Calculated properties

DFT-PBE run on Cr8PdSi2Sb4 (space group I-42m) finished: a-axis length = 9.774 Å, cell length c = 4.793 Å
DFT-PBE run on CsVBr3 (space group P6_3/mmc), spin-polarized, FM finished: maximum local spin moment = 3.104 μ_B; vs measured: CsVBr3 (P63/mmc): ordered moment 1.87 μB (for V, neutron diffraction)
DFT-r2SCAN run on Cr3Si-type Mo3Os (remark: without LO-TO splitting) finished: highest-frequency Γ mode without LO–TO splitting = 270 cm-1
DFT-PBE run on Pb2ZrTiO6 (space group I4mm) (remark: doubtful) finished: me* = 0.94 m_0